Calculated properties

Calculations on Zr3MoSe6 (R-3) with N12 yield a volume per atom of 20.9 Å^3/atom. With rMS-RPBEl, we obtain for Cr2FeGaN (P4/mmm, #123) (-1.2% biaxial strain parallel to (001)) (remark: doubtful) a volume per atom of 11.0 Å^3/atom. With DFT-r2SCAN, we obtain for TaNiGe (P-62m) a volume per atom of 14.1 Å^3/atom. Calculations on Ti4WIn3 (P4/mmm) with MACE-MPA-0 (machine-learned potential) yield a volume per atom of 18.6 Å^3/atom. With GFN1-xTB (tight binding), we obtain for In5N4P (R3m, #160) (+2% uniaxial deformation along [11-20]) a volume per atom of 19.2 Å^3/atom. With SCAN+rVV10, we obtain for In2TiCl6 (P-3m1, #164) a volume per atom of 25.5 Å^3/atom. With DFT-PBEsol, we obtain for SrSn3Ti4O12 (Amm2, #38) (under 4 GPa) a volume per atom of 12.0 Å^3/atom. Calculations on AuAgS4 (P2/c) (+2% biaxial strain in the (001) plane) with DFT-PBEsol yield a volume per atom of 20.2 Å^3/atom. In experiments on Si (Fd-3m), the volume is 20.02 Å³/atom (diffraction). With GFN1-xTB (tight binding), we obtain for simple cubic silicon (initial space group: Pm-3m) a volume per atom of 17.4 Å^3/atom. With optB88-vdW, we obtain for CsRhS2 (R3m, #160) a volume per atom of 22.9 Å^3/atom. With MACE-MPA-0 (machine-learned potential), we obtain for Sn3Ge3Se5Te (P3m1, #156) a volume per atom of 26.7 Å^3/atom. Calculations on Cd3ZnS3Te (P3m1, #156) with N12 yield a volume per atom of 25.6 Å^3/atom.